Simulation summary

formula & symmetry & case & observed & method & mean atomic volume [Å³ per atom] \\
\hline
monoclinic SnGe$_3$SeTe$_3$ & #6 & -0.5% biaxial strain parallel to (001) & - & rVV10 & 30 \\
Nb2S & P4/nmm & - & - & rVV10 & 18 \\
L12 NbZn3 & Pm-3m & - & volume = 15.22 Å³/atom (diffraction) & N12 & 15 \\
trigonal BaTiP$_2$S$_8$ & #147 & +3% biaxial strain parallel to (0001) & - & PET-OMat-S+D3(BJ) (machine-learned potential) & 22 \\
tetragonal CsRbCaH$_4$ (cesium rubidium calcium hydride) & #107 & - & - & DFT (PBEsol) & 21 \\
tetragonal TiIrCo$_2$ intermetallic & #123 & - & - & rMS-RPBEl & 12 \\
orthorhombic Ta$_3$WCo$_2$ intermetallic & #42 & -0.75% biaxial strain parallel to (001) & - & HSE06 hybrid DFT & 15 \\
monoclinic Ti$_6$LiZn$_2$Sn$_3$ intermetallic & #12 & - & - & r2SCAN meta-GGA & 17 \\
tetragonal Ta$_2$CrRu intermetallic & #123 & - & - & HISS & 15 \\
monoclinic Cs$_3$RbCu$_2$AsP & #6 & - & - & r2SCAN meta-GGA & 33 \\
monoclinic Sr$_2$YNbO$_6$ (strontium yttrium niobium oxide) & #12 & - & Sr2YNbO6 (P21/c): volume = 14.05 Å³/atom (293 K, diffraction) & r2SCAN meta-GGA & 14 \\
tetragonal MoPtAl$_2$ intermetallic & #123 & -3% biaxial strain parallel to (001) & - & DFT (PBEsol) & 14 \\
monoclinic ordered AlP$_{0.6}$As$_{0.4}$ & #8 & - & - & MACE-MPA-0 (machine-learned potential) & 22 \\
rhombohedral ordered Cd$_{0.5}$Zn$_{0.5}$Se & #160 & -1% biaxial strain parallel to (0001) & - & SevenNet-l3i5 (machine-learned potential) & 26 \\
hexagonal MgZn$_2$Se$_3$ (magnesium zinc selenide) & #186 & - & - & PET-MAD-S 1.6 (machine-learned potential) & 24 \\
tetragonal Ba$_2$IrZnN (barium iridium zinc nitride) & #123 & uniaxial strain ε = +1% along [110] & - & HISS & 25 \\
hexagonal Ta$_6$As$_5$P & #189 & - & - & DFT (PBEsol) & 17 \\
cubic ordered Al$_{0.25}$In$_{0.75}$Sb & #215 & - & - & SCAN+rVV10 & 33 \\
monoclinic LaYMo$_2$N$_6$ (lanthanum yttrium molybdenum nitride) & #6 & - & - & DFT (PBEsol) & 16 \\
triclinic MgCdGe$_2$P$_3$As & #1 & - & - & WC & 23 \\
hexagonal LiBaAs (lithium barium arsenide) & #187 & - & - & optB88-vdW & 27 \\
tetragonal TaAu intermetallic & #123 & - & - & HSE06 hybrid DFT & 17 \\
Nb3CN2 & Amm2 & - & - & PET-OMat-S (machine-learned potential) & 12 \\
tetragonal Cu$_2$GaBSe$_4$ & #82 & - & - & HSE06 hybrid DFT & 20 \\
V2O & P-3m1 & - & - & LAK & 11 \\
tetragonal Hf$_4$AlPb intermetallic & #97 & - & - & r2SCAN meta-GGA & 22 \\
In4AlP4As & I-4m2 & at 1 GPa & - & rMS-RPBEl & 25 \\
rhombohedral Ga$_3$AlPAs$_3$ & #160 & +1.2% biaxial strain parallel to (11$\bar{2}$0) & - & r2SCAN meta-GGA & 23 \\
α-Ta$_2$C & - & +1.6% biaxial strain parallel to (11$\bar{2}$0) & unstrained Ta2C (P-3m1): volume = 13.77 Å³/atom (293 K, diffraction) & r2SCAN+SOC & 14 \\
trigonal ordered Sn$_{0.25}$Ge$_{0.625}$Si$_{0.125}$ & #156 & uniaxial strain ε = +1.5% along [0001] & - & DFT (PBEsol) & 26 \\
monoclinic LiCdAlS$_3$ (lithium cadmium aluminum sulfide) & #8 & - & - & optB88-vdW+U & 22 \\
trigonal Ta$_2$NbTi$_3$C$_3$ (tantalum niobium titanium carbide) & #156 & - & - & r2SCAN+D3(BJ)-ATM & 13 \\